{"compound": "Ca3Y2P4", "space_group": "C2/c, monoclinic", "method": "DFT (r2SCAN)", "ΔHf [eV per atom]": -1.4}
{"compound": "Zn3GeO5", "space_group": "P21/c", "method": "DFT (r2SCAN)", "ΔHf [eV per atom]": -1.7}
{"compound": "Lu2Ta5V3Fe20", "space_group": "I-4m2, tetragonal", "method": "DFT (r2SCAN)", "net magnetization [μB/atom]": 1.2}
{"compound": "MgRu2Te5", "space_group": "Pmn2_1, orthorhombic", "method": "r2SCAN+rVV10", "ΔHf [eV per atom]": -0.5}
{"compound": "V2GaSn", "space_group": "Cmmm, orthorhombic", "method": "DFT (r2SCAN)", "ΔHf [eV per atom]": -0.1}
{"compound": "Al3B8", "space_group": "Immm, orthorhombic", "method": "DFT (r2SCAN)", "mean atomic volume [Å3/atom]": 9}
{"compound": "Fe2(SO4)2(OH)2·7H2O", "space_group": "P1", "experiment": "Fe2H16S2O17 (P-1): volume = 9.30 Å³/atom (diffraction)", "method": "r2SCAN+U+rVV10", "mean atomic volume [Å3/atom]": 9}
{"compound": "Fe6Sn2C", "space_group": "P-3m1, trigonal", "method": "DFT (r2SCAN)", "maximum local magnetic moment [Bohr magnetons]": 2.46, "net magnetization [T]": 0.00, "abs((N_↑ − N_↓)/(N_↑ + N_↓)) at EF [%]": 0.00, "energy of the lowest non-ferromagnetic order relative to the ferromagnetic state [meV per magnetic atom]": -10.9}